DFT results

We ran PBE on BaSrIrO4 (I4mm) (-1% biaxial strain in the (001) plane) and found that its density of states within about 0.2 eV of the Fermi level is 0.510 states/eV per atom.
We ran PBE on ordered Ge1.5Si1.5N4 (R-3m) and found that its energy of formation is -0.46 eV per atom.
We ran PBEsol on ZrTiGeSi3 (C222) and found that its energy of formation is -0.61 eV per atom.
When CuThAgS3 (Cmcm) (fixed KThCuS3 cell) is calculated with PBEsol (remark: without LO-TO splitting), the top optical phonon is 301 cm⁻¹.
When ordered Ga0.25Al0.75As (Pm) is calculated with GW (G₀W₀@PBE), the calculated smallest direct gap is 1.803 eV. Experimentally, Ga0.25Al0.75As (alloy, F-43m) has a smallest direct gap of 2.42 eV (300 K, Schottky barrier photoresponse).
When Si6GeC5 (P31m) (+2% biaxial strain parallel to (0001)) is calculated with PBE, the lattice constant a is 5.709 Å, the lattice constant c is 5.294 Å, the density is 3.348 g/cm³, the mean distance to the nearest neighbour is 1.969 Å, the shortest distance from Ge to its first shell of neighbours is 2.297 Å and the longest distance from Ge to its first shell of neighbours is 2.304 Å.
When GaZrSrSb (Amm2) is calculated with PBE, the longest distance from Zr to its first shell of neighbours is 2.971 Å.
When strontianite (strontium carbonate) (Pnma) is calculated with rSCAN, the mean electron mass is 1.00 electron masses.
We ran PET-OMat-S+D3(BJ) (machine-learned potential) on zinc selenide (P4/nmm) and found that its volume is 21.4 Å³ per atom. In the lab, ZnSe (F-43m) shows a volume of 22.55 Å³/atom (diffraction).
When Re4S3Se3Te2 (P3m1) is calculated with rev-vdW-DF2, the density of states within about 0.4 eV of the Fermi level is 0.825 states/eV per atom, the spin polarisation near the Fermi level is 2.73 % and the largest spin moment on one atom is 0.294 μB.
When NbTaCN (P6_3mc) is calculated with LAK (remark: doubtful: it includes the strain energy of another functional's geometry), the energy of formation is -0.87 eV per atom.
We ran PBEsol on TiWN2 (P-6m2) (at 4 GPa) and found that its volume is 9.5 Å³ per atom.